Computed values

manganese copper germanide MnCu₁₄Ge [P4/mmm, No. 123] by mTASK → computed band gap E_g 0.00 eV
Ca₂CdPBi [Cmc2₁, No. 36] by LC-ωPBE → computed minimum vertical band gap 5.131 eV, median photon energy of the optical transitions 8.242 eV
Cr-Al compound CrAl₂ [Pnma, No. 62], NSP calculation by LDA → computed band gap E_g 0.00 eV
BiSeI [P21/m] by r2SCAN+D3(BJ) → harmonic mean of the directional hole effective masses 2.498 m_e
W-Ir compound WIr₇ [Fm-3m, No. 225] by PET-OMat-S (machine-learned potential) → bulk modulus B_0 345 GPa
Cs2LiAgBr2Cl2 [Pmm2] by PBEsol → formation energy -1.53 eV/atom
lithium tantalum oxide Li₂TaO₃ [C2/c, No. 15] by SCAN+rVV10 (remark: doubtful: it includes the strain energy of another functional's geometry) → formation energy -2.61 eV/atom
Ga₆Se₅S [P3m1, No. 156] by PET-OMAD-S+D3(BJ) (machine-learned potential) → bulk modulus B_0 39 GPa
titanium sulfide TiS₂ [P4₂/mnm, No. 136] by PBEsol → formation energy -1.26 eV/atom [lab value: TiS2 (P-3m1): formation enthalpy -407 kJ/mol (powder, thermochemical tables of Kubaschewski et al.)]
SnMoSeTe₃ [P-6m2, No. 187] by r2SCAN+rVV10 → average DOS within approximately ±0.4 eV of the Fermi level 0.301 states/eV per atom
LaGeBi₂ [P4/mmm, No. 123] by r2SCAN → volume 28.4 Å3/atom
Ba₂CdSe₂F₂ [P-4m2, No. 115] by PBEsol → volume 24.2 Å3/atom
neptunium chloride NpCl₄ [I4₁/amd, No. 141] by PBEsol+SOC → net magnetic moment μ 0.53 Bohr magnetons per atom
indium gallium aluminum nitride In₃GaAl₂N₆ [Cm, No. 8] by PBEsol+D3(BJ) (remark: doubtful: it includes the strain energy of another functional's geometry) → configurational energy relative to the ordered Pm structure containing 50% unlike pairs 1.235 meV atom⁻¹
BaAu2SnSeS3 [P1] by PBEsol → formation energy -0.74 eV/atom
orthorhombic Ti₃Sn by r2SCAN+SOC → average DOS within approximately ±0.2 eV of the Fermi level 0.889 states/eV per atom